Calculations on ilmenite cadmium metastannate (ε = +2% along [112̄0], all other strain components zero) with DD-RSH-CAM yield a theoretical E_g^dir of 3.901 eV. Experiment gives unstrained CdSnO3 (ilmenite, R-3) a band gap of 3.07 eV.
Calculations on Zn3SSe2 in P3m1 with HSE12 yield a theoretical E_g^dir of 2.908 eV.
Calculations on Ba₄Zn₂PNAs₂ in Pm (under biaxial strain of -1.5% in the (001) plane, other dimensions fixed) with hybrid DFT (HSE06) yield a theoretical E_g^dir of 1.110 eV.
With r²SCAN+D3(BJ), we obtain for LaClAt₂ in R3m a theoretical E_g^dir of 2.421 eV.
With HSE06+D3, we obtain for CB₄Cl₆O in R3m a theoretical E_g^dir of 5.495 eV and a reciprocal of the direction-averaged inverse hole effective mass of 4.349 m₀.
Calculations on Ca₃Sc₄O₉ in R3 with DD-r²SCANH yield a theoretical E_g^dir of 6.663 eV.
Calculations on C₂₂F₁₄ (tetradecafluoropentacene) in P2₁/c ((010) in-plane biaxial strain of -3%) with r²SCAN-L yield a theoretical E_g^dir of 0.783 eV. Measurements on C22F14 (P21/c) find an optical gap of 1.78 eV (film, spectroscopic ellipsometry).
With HISS, we obtain for C8H9NSe in P-1 a theoretical E_g^dir of 3.422 eV.
With rev-vdW-DF2, we obtain for molybdic anhydride-II in P2₁/m a theoretical E_g^dir of 2.634 eV. As measured, MoO3 (orthorhombic alpha-MoO3, Pnma) has a smallest direct gap of 3.2 eV (nanostructure, diffuse reflectance spectroscopy).
Calculations on SrPb₄Te₂Se₃ in Cm (with the lattice vectors of CaPb₄Te₂Se₃) with DFT (PBEsol) yield a theoretical E_g^dir of 0.916 eV.
With DFT (PBEsol), we obtain for B-type yttrium sesquioxide ((010) in-plane biaxial strain of +4.5%) a theoretical E_g^dir of 4.025 eV. In the lab, unstrained Y2O3 (bixbyite, Ia-3) shows a band gap of 5.5 eV.
Calculations on ScInSe₃ in R3m (with the lattice vectors of YInSe₃) with r²SCAN+D3(BJ) yield a theoretical E_g^dir of 1.101 eV.